DFT results

Li3Mg2CdBi3 (Imm2)
functional: Meep, on r2SCAN+rVV10 with the gap of HSE06
extinction ratio of the wire grid at 365 nm: 47.9 dB
365 nm transmittance as a wire-grid polarizer: 57 %

PtSnS (P2_13, cubic), temperature: 300
functional: Boltzmann equation in r2SCAN
isotropic average of the lattice thermal conductivity at 300 K at the r2SCAN level: 12.5 W/mK
lattice thermal conductivity along the least conductive direction at 300 K (BTE, r2SCAN): 12.51 W/mK
lattice thermal conductivity anisotropy ratio κ_max/κ_min at 300 K (BTE, r2SCAN): 1.00
r2SCAN BTE mode-averaged phonon linewidth normalized by frequency at 300 K: 0.34 %
wave-like tunneling fraction of the lattice thermal conductivity at 300 K from the Boltzmann transport equation with r2SCAN: 0.47 %

TiNb4MoSn2 (Pm, monoclinic)
functional: r2SCAN meta-GGA
volumetric mass density: 8.64 g cm⁻³
energy relative to competing phases: 38 meV per atom
energy of cohesion: 5.54 eV/atom
D(EF): 1.09 per eV per atom

V2Be3Zn (P6_3/mmc, hexagonal), (11-20) slab
functional: DFT (PBEsol)
electron work function: 4.8 eV

Sr7LaTa6V2O24 (R3)
functional: r2SCAN meta-GGA
volumetric mass density: 7.49 g cm⁻³
energy relative to competing phases: 33 meV per atom
D(EF): 0.07 per eV per atom

Cu2CdP8 (P2_1/c, monoclinic)
functional: r2SCAN+rVV10
formation energy per atom: -0.1 eV/atom

RaUO4 (Pbcm, orthorhombic), temperature: 600
functional: Boltzmann equation in r2SCAN+U
average lattice thermal conductivity at 600 K (r2SCAN+U): 1.61 W/mK
lowest directional κL at 600 K (r2SCAN+U, phonon BTE): 1.27 W/mK
r2SCAN+U Boltzmann-transport phonon thermal conductivity anisotropy factor (highest/lowest direction) at T = 600 K: 1.47
mean phonon Γ/ω at 600 K (r2SCAN+U BTE): 5.00 %
κC/(κP + κC) at T = 600 K (r2SCAN+U phonon BTE): 25.00 %

titanium(II) oxide (P-62m, hexagonal)
functional: r2SCAN meta-GGA
volume per atom: 10 Å³/atom
experimental value: TiO (Fm-3m): volume 9.89 Å³/atom (diffraction)

CoPt2 (P-3m1, trigonal)
functional: r2SCAN meta-GGA
formation energy per atom: -0.1 eV/atom

Nb3O5F4 (P1, triclinic)
functional: r2SCAN+rVV10
remark: the magnetic order is undecided
net magnetic moment μ: 0.0 μB/atom

RbAg2Au3 (P6/mmm, hexagonal), (10-10) slab, another cut
functional: r2SCAN meta-GGA
surface formation energy: 0.6 J m⁻²

V2ZnC MAX phase
functional: r2SCAN meta-GGA
formation energy per atom: -0.4 eV/atom

NiBe5 (F-43m)
functional: r2SCAN meta-GGA
K0: 149 GPa

TlYS2 (P-3m1, trigonal)
functional: r2SCAN meta-GGA
net magnetic moment μ: 0.0 μB/atom

lead(II) zirconate (Imma, orthorhombic), element: Zr
functional: harmonic phonons in HSE06 (as a correction to r2SCAN's)
minimum Γ-point optical mode frequency with the HSE06 hybrid functional (imaginary modes negative): -73 cm⁻¹
highest Γ-point phonon frequency without LO-TO splitting (HSE06): 788 cm⁻¹
HSE06 frequency of the lowest cell-doubling zone-boundary mode (imaginary modes shown as negative): -61 cm⁻¹
HSE06 imaginary soft-mode frequency (most negative value, 0 if none): -73 cm⁻¹
phonon ω_max (HSE06): 788 cm⁻¹

Sr2CdBiAs (Cmc21), (010) surface
functional: r2SCAN+rVV10
ionization energy: 3.0 eV